rock-salt YN (space group Fm-3m), +0.75% uniaxial strain along [001]; DFT-r2SCAN; calculated E_g 0.57 eV [measured: unstrained YN (Fm-3m): band gap 1.5 eV]
I3 Sc1 (space group No. 176), initial space group P63/m; HSE06+D3; calculated E_g 2.72 eV
Co5 P2 Y2 (space group No. 123), +3% biaxial strain parallel to (001), zero out-of-plane strain; MGGAC; calculated E_g 0.00 eV
RbAgC2 (space group P42/mmc), on the lattice of CsAgC2; HSE12s; calculated E_g 3.93 eV
C14H12N2S4 (space group P-1), at 4 GPa; HISS; calculated E_g 1.94 eV
Ni4Co2AuIn3 (space group Pm), -0.75% biaxial strain in the (001) plane; DFT-HSE06; calculated E_g 0.00 eV
PbBPO5 (space group P3121), at 1.5 GPa; DFT-PBEsol; calculated E_g 4.45 eV
C2H6Hg (space group No. 14), at 1.5 gigapascals; r2SCAN+rVV10; calculated E_g 4.16 eV
Cr1 O4 Sc1 (space group No. 63); DFT-r2SCAN; calculated E_g 0.00 eV
Co7 Cu1 Nb3 Ti1 (space group No. 160), under uniaxial strain of -4.5% in the [11-20] direction; vdW-DF3-opt1; calculated E_g 0.00 eV
MnPt7 (space group R-3m); WC; calculated E_g 0.00 eV
Ga5AsSb4 (space group I-4); GLLB-SC; calculated E_g 0.30 eV [measured: GaAs0.2Sb0.8 (alloy, F-43m): band gap 0.68 eV (polycrystal, 300 K, optical)]
Ag5 Ca4 Sr1 (space group No. 123), under biaxial strain of -0.5% in the (001) plane; DFT-HSE06; calculated E_g 0.00 eV
Rh1 S2 Tl1 (space group No. 160); DFT-HSE06; calculated E_g 0.43 eV
rhombohedral Al4C3; PBEsol+D3(BJ); calculated E_g 1.25 eV [measured: band gap 2.3 eV (single crystal, optical absorption)]
Al5 Pd1 Y1 (space group No. 123); DFT-HSE06; calculated E_g 0.00 eV
O1 Te4 Zn5 (space group No. 82); DFT-HSE06; calculated E_g 1.46 eV
Ag2 Ga2 S1 Te3 (space group No. 1); DFT-HSE06; calculated E_g 1.39 eV
Br2 Hf1 I4 In2 (space group No. 12), under biaxial strain of +3% in the (100) plane; DFT-PBEsol; calculated E_g 1.90 eV
Sr2SiTeSe3 (space group P21/m); DFT-HSE06; calculated E_g 2.41 eV
Pb2Sn2SSe3 (space group P4mm); optB88-vdW (remark: doubtful: so small a gap may close between the k-points); calculated E_g 0.08 eV
Bi1 I6 In1 Na2 (space group No. 146), under biaxial strain of +0.5% in the (0001) plane; B3PW91; calculated E_g 2.68 eV
Mg1 S2 Zn1 (space group No. 160); GW (G0W0 from HSE06); calculated E_g 4.31 eV
γ-SeO2, +5.4% shear, axes [001] and [100]; TASK; calculated E_g 4.60 eV